Computed values

* La2 O3 [Pnma]: PBE density 6.692 g/cm³, mean distance to the nearest neighbour 2.420 Å, lattice constant a 6.345 Å, lattice constant b 3.616 Å, lattice constant c 14.09 Å, shortest distance from La to another atom 2.367 Å; vs experiment: La2 O3 (P-3m1): density = 6.51 g/cm³ (approximate)
* Mo1 Ti1 [Imma]: PET-MAD-S 1.6 (machine-learned potential) volume 16.3 Å³/atom
* C1 N1 Ta2 [P6̄m2]: optB88-vdW volume 11.2 Å³/atom
* Al2 In2 S3 Se1 [Pm], +1.5% biaxial strain in (010), no Poisson relaxation: PBEsol hole mass (harmonic mean over directions) 0.574 m_e, energy relative to the unstrained cell 3.073 meV/atom, mean in-plane stress, positive in tension 1.463 GPa
* Al1 Nb1 O6 Sr2 [P4/mmm]: MACE-MPA-0 (machine-learned potential) volume 12.5 Å³/atom
* Br1 Cl2 Cs1 Sr1 [P4/mmm]: PBEsol (remark: doubtful: it includes the strain energy of another functional's geometry) energy of formation -2.25 eV/atom
* La1 Lu1 O8 Ta2 [C2], -3.6% biaxial strain in (100), no Poisson relaxation: PBEsol computed band gap 3.92 eV
* Mo1 N2 W1 [P3̄m1], -2.4% uniaxial strain parallel to [0001]: PW91 density of states within about 0.2 eV of the Fermi level 0.431 states/eV per atom, mean Fermi velocity 7.265 10⁵ m/s
* Pa3Sb4 [I-43d], +0.5% uniaxial strain along [110]: PBEsol volume 26.3 Å³/atom
* WTiAl10 [P312], -3% uniaxial strain along [0001]: PET-OMAD-S (machine-learned potential) energy relative to the unstrained cell 9.152 meV/atom, uniaxial stress, positive in tension -6.179 GPa
* Ag1 Cu1 Ni4 Sn2 [Pm]: PW91 density of states within about 0.2 eV of the Fermi level 0.588 states/eV per atom
* wurtzite ZnO, -2% uniaxial strain parallel to [0001]: PBE (remark: doubtful) mean electronic relative permittivity 5.441; vs experiment: unstrained ZnO (P63mc): electronic permittivity = 3.76
* Cu1 I6 Ni2, freestanding sheet: PBE+rVV10L largest spin moment on one atom 1.144 μB
* rock-salt SnTe [Fm3̄m]: PBE bulk modulus 46 GPa; vs experiment: bulk modulus = 37.8 GPa (isotropic average of measured elastic constants)
* Cl1 Mn2 P1 [P3m1]: PBE (remark: not the ground state) density of states within about 0.2 eV of the Fermi level 0.689 states/eV per atom, mean Fermi velocity 1.501 10⁵ m/s, spin polarisation near the Fermi level -71.69 %, largest spin moment on one atom 3.593 μB
* Li2 Nb1 S6 Ta1 [P4/m]: SevenNet-l3i5 (machine-learned potential) lowest optical phonon at the zone centre (negative if imaginary) -120.7 cm⁻¹
* Ca2 S3 Si2 Te3 [C2/m], in the Cd₂Si₂S₃Te₃ lattice: LDA (remark: doubtful) density of states within about 0.2 eV of the Fermi level 0.291 states/eV per atom
* rhombohedral Sb [R3̄m], biaxial ε∥ = +1%, (0001) plane: PBEsol (remark: doubtful) density of states within about 0.2 eV of the Fermi level 0.081 states/eV per atom
* C1 Nd1 Rh3 [Pm3̄m], biaxial ε∥ = +1.5%, (001) plane: PET-OMat-S (machine-learned potential) energy relative to the unstrained cell 4.494 meV/atom, mean in-plane stress, positive in tension 3.118 GPa
* Al1 Ga1 Sb2 [P4̄m2], +3% uniaxial strain parallel to [110]: PBE mean transverse strain -0.871 %
* Gd2FeNi3 [P63/mmc]: PBE+U volume 16.1 Å³/atom
* Ge2 Hf1 O8 Si1 [Cmmm], +3.6% uniaxial strain parallel to [010]: PBE mean electron mass 0.32 m_e
* Cs2PdI2F4 [C2/m], +1.2% biaxial strain in the (010) plane: HSE06@PBE computed band gap 1.43 eV
* Au1 Sc1 Se2 [P3m1], +2.4% biaxial strain in (112̄0), no Poisson relaxation: PBEsol lowest optical phonon at the zone centre (negative if imaginary) 58.54 cm⁻¹
* CdCl2 [R-3m], +1.5% biaxial strain in the (0001) plane: LDA volume 23.6 Å³/atom; vs experiment: unstrained CdCl2 (R-3m): volume = 24.94 Å³/atom (diffraction)
* Cu1 O2 [Cmcm], pressurized to 20 GPa: PBE+D3(BJ) density of states within about 0.2 eV of the Fermi level 0.777 states/eV per atom
* Ni1 Pd1 W2 [Pmmm]: PBE density of states within about 0.2 eV of the Fermi level 0.970 states/eV per atom, mean Fermi velocity 3.346 10⁵ m/s
* Ni9 Pd1 Pt2 [P4/mmm]: MACE-MPA-0 (machine-learned potential) energy of formation -0.03 eV/atom
* PbTiO3 [P4/mbm]: MACE-MPA-0 (machine-learned potential) energy relative to the Pm-3m structure 0.00 meV/atom
* wurtzite AlSb: PBEsol density 4.211 g/cm³, mean distance to the nearest neighbour 2.668 Å, lattice constant a 4.350 Å, lattice constant c 7.158 Å, mean distance from the Al site to its 4 nearest neighbours 2.671 Å; vs experiment: AlSb (cubic, F-43m): density = 4.26 g/cm³ (298 K)
* Ag1 Au1 Cl3 Cs1 [Ama2], biaxial ε∥ = +3.6%, (001) plane: r²SCAN+D3(BJ) computed smallest direct gap 2.451 eV
* S2 Se2 Ta1 W1 [P3m1]: PBE+D3(BJ) volume 19.3 Å³/atom